{"formula": "SnSi2O6", "sg": "C222, orthorhombic", "xc": "PBE", "me* [m0]": 0.62}
{"formula": "BiGaSe2Te", "sg": "R3m, rhombohedral", "xc": "vdW-DF-C09", "remark": "doubtful: the gap is so narrow that the bands may be crossed or inverted", "computed minimum vertical band gap [eV]": 0.734}
{"formula": "ZrCuP", "sg": "P-62m, hexagonal", "xc": "PBE", "remark": "doubtful", "DOS within ~0.2 eV of EF [states/eV per atom]": 0.418}
{"formula": "Li2NbBiO6", "sg": "R3, rhombohedral", "xc": "r2SCAN", "computed minimum vertical band gap [eV]": 1.842}
{"formula": "CeYIr6B4", "sg": "P6/mmm, hexagonal", "xc": "MACE-MPA-0 (machine-learned potential)", "lowest zone-center optical phonon frequency (negative if imaginary) [cm^-1]": 66.94}
{"formula": "zirconium silicon sulfide", "sg": "P4/nmm, tetragonal", "case": "biaxial ε∥ = +1%, (001) plane", "xc": "LDA", "mean atomic volume [Å³/atom]": 16.4, "experiment": "unstrained ZrSiS (P4/nmm): volume = 16.86 Å³/atom (diffraction)"}
{"formula": "niobium(IV) sulfide", "case": "two-dimensional crystal", "xc": "PBEsol", "unit-cell parameter a [Å]": 3.300, "mean nearest-neighbour distance [Å]": 2.460, "thickness between the outermost atoms [Å]": 3.113}
{"formula": "GaSb", "case": "sheet", "xc": "PET-OMat-S (machine-learned potential)", "lowest zone-center optical phonon frequency (negative if imaginary) [cm^-1]": -97.29}